* Hf$_{2}$TiS$_{3}$Se$_{3}$ in R3, no. 146: HSEsol theoretical minimum direct band gap 1.510 eV
* AuSCl in P-1: rVV10 theoretical minimum direct band gap 0.495 eV
* HfSe2 in R-3m: sX-LDA theoretical minimum direct band gap 1.756 eV [measured: HfSe2 (1T, P-3m1): smallest direct gap = 2.02 eV (reflectivity)]
* SnSi$_{2}$Ge$_{3}$ in Imm2, no. 44: DFT (PBEsol) theoretical minimum direct band gap 0.497 eV
* Sc$_{2}$ZnSiO$_{6}$ in R3, no. 146: HLE16 theoretical minimum direct band gap 4.590 eV
* SrB$_{2}$PtO$_{6}$ in R$\bar{3}$, no. 148, P = 6 GPa: revPBE0 theoretical minimum direct band gap 5.109 eV
* wurtzite ZnO in P6$_{3}$mc, no. 186, -2.25% biaxial strain parallel to (10$\bar{1}$0), zero out-of-plane strain: hybrid DFT (HSE06) theoretical minimum direct band gap 2.596 eV [measured: unstrained ZnO (adamantine, P63mc): band gap = 3.3 eV (300 K)]
* Sc$_{3}$AlN$_{4}$ in I4/mmm, no. 139, +1% biaxial strain parallel to (001), zero out-of-plane strain: mBEEF theoretical minimum direct band gap 0.956 eV
* Rb$_{4}$Au$_{4}$Se$_{2}$TeS in Imm2, no. 44, P = 2 GPa: DFT (PBEsol) theoretical minimum direct band gap 1.985 eV
* Sc$_{2}$InAlN$_{4}$ in R3m, no. 160: B1WC theoretical minimum direct band gap 2.750 eV
* RbVCl$_{6}$ in R$\bar{3}$, no. 148: DD-PBE0 theoretical minimum direct band gap 2.468 eV
* Sr$_{2}$OTe in P4/nmm, no. 129, at the lattice parameters of Ba$_{2}$OTe: revPBE0 theoretical minimum direct band gap 3.623 eV
* Zr$_{2}$Sn$_{2}$PtS$_{10}$ in P$\bar{3}$m1, no. 164: RS-DDH theoretical minimum direct band gap 1.938 eV
* GaAl3N4 in P-43m: MVS theoretical minimum direct band gap 4.091 eV [measured: Al0.75Ga0.25N (alloy, wurtzite, P63mc): band gap = 5.25 eV (film, 300 K, deep-UV photoluminescence)]
* ScTaO4 in C2/m: DD-RSH-CAM theoretical minimum direct band gap 7.455 eV
* Mg$_{2}$AsH in R$\bar{3}$m, no. 166, at the lattice parameters of Mg$_{2}$PH: HSE12 theoretical minimum direct band gap 3.561 eV
* Au$_{3}$NbSe$_{2}$Te$_{2}$ in Cmm2, no. 35: DFT (LDA) theoretical minimum direct band gap 1.031 eV
* delafossite AgAlO$_{2}$ in R$\bar{3}$m, no. 166, P = 3 GPa: hybrid DFT (HSE06) theoretical minimum direct band gap 4.176 eV
* Sn2ZrS3Se3 in P3m1, at 2 GPa: sX-LDA theoretical minimum direct band gap 1.315 eV
* Sc$_{3}$In$_{3}$YN$_{7}$ in R3m, no. 160: r2SCAN0 theoretical minimum direct band gap 4.070 eV
* Ga$_{3}$BP$_{4}$ in Pmm2, no. 25: QSGW theoretical minimum direct band gap 1.777 eV
* In$_{5}$P$_{4}$Sb in I$\bar{4}$m2, no. 119: hybrid DFT (HSE06) theoretical minimum direct band gap 0.722 eV
* Ca$_{4}$HfGe$_{3}$O$_{12}$ in P$\bar{1}$, no. 2: GW (G0W0@HSE06) theoretical minimum direct band gap 6.087 eV
* Cs5H3F2 in C2/m, +2.4% biaxial strain in the (001) plane, other dimensions held: DFT (LDA) theoretical minimum direct band gap 2.562 eV
* Hf2N2S in Immm, on the lattice of Hf2N2Se: hybrid DFT (HSE06) theoretical minimum direct band gap 3.224 eV
* HfSSe in P$\bar{3}$m1, no. 164: r2SCANh theoretical minimum direct band gap 2.438 eV
* 6H-SiC in P6$_{3}$mc, no. 186, (0001) in-plane biaxial strain of +0.8%: evGW0@PBEsol theoretical minimum direct band gap 4.150 eV [measured: unstrained SiC (3C, F-43m): smallest direct gap = 6.0 eV (298 K)]
* MgCu$_{2}$SiTe$_{4}$ in I$\bar{4}$2m, no. 121: TPSSh theoretical minimum direct band gap 1.476 eV
* BaH$_{4}$O$_{2}$BrCl in Cm, no. 8: hybrid DFT (HSE06) theoretical minimum direct band gap 6.137 eV
* Zn3SSe2 in I-4m2, +2.4% biaxial strain in the (001) plane, other dimensions held: GW (G0W0@r2SCAN) theoretical minimum direct band gap 2.576 eV
* Al3NP2 in P-4m2, +1.5% uniaxial strain along [001]: DFT (PBEsol) theoretical minimum direct band gap 0.249 eV
* KNa2LaI6 in R3: DD-RSH-CAM theoretical minimum direct band gap 5.905 eV